First-principles data

PBE+D3(BJ) predicts that 1T-HfS2 in P-3m1 (remark: without LO-TO splitting) has a highest optical phonon frequency at Γ of 333 cm-1. Measurements on it find a highest zone-centre phonon of 337.4 cm⁻¹ (1T, single crystal, 300 K, Raman scattering).

PBE+D3 gives wurtzite CdSe in P63mc (remark: without LO-TO splitting) a highest optical phonon frequency at Γ of 191 cm-1.

DFT (PBEsol) predicts that BaTiO3 in Amm2 (+2% biaxial strain in the (010) plane) (remark: without LO-TO splitting) has a highest optical phonon frequency at Γ of 542 cm-1. Measurements on unstrained BaTiO3 (Amm2) find a highest zone-centre phonon of 532 cm⁻¹ (Raman scattering).

EAM (force field) gives Fe7Pt in Cmmm (remark: without LO-TO splitting) a highest optical phonon frequency at Γ of 317 cm-1.